Computed values

crystal & symmetry & case & functional & remark & result & experiment \\
\hline
orthorhombic barium strontium hafnium sulfide BaSrHfS₄ & Cmcm & - & DFT (PBEsol) & - & V/N 26 Å^3/atom & - \\
rhombohedral nickel hydride NiH₃ & R3̄c & - & DFT (r2SCAN) & - & electronic DOS in a window of about ±0.2 eV centered on the Fermi energy 0.169 states/eV per atom & - \\
C6H18SSi2 & C2/c & at 2 GPa & HSE06+D3 & - & calculated band gap Eg 6.4 eV & - \\
Mg4ZnS5 & R-3m & - & PET-MAD-S 1.6 (machine-learned potential) & - & V/N 17 Å^3/atom & - \\
cubic W-Ru compound WRu & Pm3̄m & on the lattice of TiRu & hybrid DFT (HSE06) & - & calculated band gap Eg 0.0 eV & unstrained WRu (phase not stated): band gap 0 eV (a metal, no gap) \\
MgPtGa & I4mm & - & MACE-MPA-0 (machine-learned potential) & - & V/N 16 Å^3/atom & - \\
rhombohedral SnZnSSe & R3m & - & PET-MAD-S 1.6 (machine-learned potential) & without LO-TO splitting & top zone-centre optical mode 298 cm-1 & - \\
tetragonal UPS & I4/mmm & - & hybrid DFT (HSE06) & - & calculated band gap Eg 0.0 eV & UPS (P4/nmm): band gap 0 eV (metallic, no gap) \\
rhombohedral Nb-Pt compound Nb₇Pt & R3̄m & - & SevenNet-l3i5 (machine-learned potential) & - & compression modulus 186 GPa & - \\
tetragonal beryllium lead nitride BePbN₂ & I4̄2d & - & HSE03 & - & V/N 12 Å^3/atom & - \\
MnN2Se2 & P-3m1 & - & hybrid DFT (HSE06) & doubtful: it includes the strain energy of another functional's geometry & formation enthalpy -0.3 eV/atom & - \\
orthorhombic Mn-Ru compound MnRu₃ & Pmmn & +1.2% biaxial strain in the (001) plane & DFT (r2SCAN) & - & calculated band gap Eg 0.0 eV & - \\
CsHN2MoO9 & P21/c & - & DD-r2SCANH+SOC & - & calculated band gap Eg 7.8 eV & - \\
monoclinic copper indium bromide CuInBr₄ & C2/m & - & hybrid DFT (HSE06) & doubtful: the differences between the cells may be largely numerical noise or rounding & calculated minimum direct energy gap 1.081 eV & - \\
C10H6Ga2F4N4 & C2/m & - & HSE06+D3(BJ) & - & me* 2.95 mₑ & - \\
cubic sodium iridium bromide Na₂IrBr₆ & Fm3̄m & - & hybrid DFT (HSE06) & - & electronic DOS in a window of about ±0.2 eV centered on the Fermi energy 0.748 states/eV per atom & - \\